PbHg$_{2}$S$_{3}$ [P3m1] / r2SCAN (remark: doubtful: two programs disagree under PBEsol) / V/N: 29 Å3/atom
AgNCO [P21/m], at 4.5 GPa / rev-vdW-DF2 / V/N: 13 Å3/atom; vs measured: AgNCO (P21/m) at ambient pressure: volume = 14.89 Å³/atom (diffraction)
VMo$_{2}$Si$_{2}$C$_{5}$ [P3m1] / r2SCAN / V/N: 12 Å3/atom
Mn$_{2}$FeAl$_{2}$B$_{2}$ [Cmmm] / PBEsol / V/N: 10 Å3/atom
Mg$_{3}$Si$_{2}$GeP$_{6}$ [C2] / r2SCAN / V/N: 21 Å3/atom
Na$_{2}$TlPO$_{4}$ [I-42m] / r2SCAN / V/N: 14 Å3/atom
SbAlPAs [I4$_{1}$md] / r2SCAN / V/N: 20 Å3/atom
Ba$_{6}$Zn$_{5}$O$_{15}$ [R32] / PBEsol / V/N: 14 Å3/atom
FeCoPtNi [Pmmm] / EAM (force field) / V/N: 12 Å3/atom
Sr2Zn3Ga4Si [P-4m2], -1.6% biaxial strain in the (001) plane / PBEsol / V/N: 19 Å3/atom
Na6Si2O7 [P2/c], +1% biaxial strain in the (001) plane / PBEsol / V/N: 13 Å3/atom
PtSSe [P3m1], +1% uniaxial strain along [11-20] / rev-vdW-DF2 / V/N: 19 Å3/atom